- Gd<sub>3</sub>YO<sub>6</sub> [#206]: hybrid DFT (HSE06) volume 15.5 Å³/atom
- Sc<sub>2</sub>GaS [#63]: DFT (r2SCAN) volume 18.7 Å³/atom
- ordered Hg<sub>0.5</sub>Cd<sub>0.5</sub>S [#115]: r2SCAN+rVV10 volume 25.3 Å³/atom
- Cu3Au-type La<sub>3</sub>In: DFT (PBEsol) volume 30.6 Å³/atom [observed: volume = 32.88 Å³/atom (diffraction)]
- LiBaLuS<sub>3</sub> [#12]: DFT (r2SCAN) volume 23.5 Å³/atom
- jimboite (Mn<sub>3</sub>(BO<sub>3</sub>)<sub>2</sub>): r2SCAN+U volume 10.5 Å³/atom [observed: volume = 10.35 Å³/atom (diffraction)]
- La9Co2In3 [P-3m1]: DFT (r2SCAN) volume 31.2 Å³/atom
- NiGe<sub>2</sub>Te<sub>2</sub>O<sub>12</sub> [#2]: r2SCAN+U volume 11.7 Å³/atom
- Lu2CoGa3 [P-3m1]: DFT (r2SCAN) volume 18.0 Å³/atom [observed: Lu2CoGa3 (P63/mmc): volume = 18.46 Å³/atom (diffraction)]
- ordered Cd<sub>0.75</sub>Zn<sub>0.25</sub>O [#31]: hybrid DFT (HSE06) volume 15.1 Å³/atom
- NiPdP [#189]: DFT (r2SCAN) volume 12.5 Å³/atom
- PdPtGe<sub>2</sub> [#11]: DFT (r2SCAN) volume 16.3 Å³/atom
- NbV2O6 [P1]: r2SCAN+U volume 11.4 Å³/atom
- Cd<sub>2</sub>Si<sub>2</sub>As<sub>3</sub>P [#5]: r2SCAN+D4 volume 23.0 Å³/atom
- Cu<sub>2</sub>HgIn<sub>2</sub>S<sub>5</sub> [#20]: DFT (r2SCAN) volume 22.1 Å³/atom
- CuTiF<sub>6</sub> [#2]: hybrid DFT (HSE06) volume 14.2 Å³/atom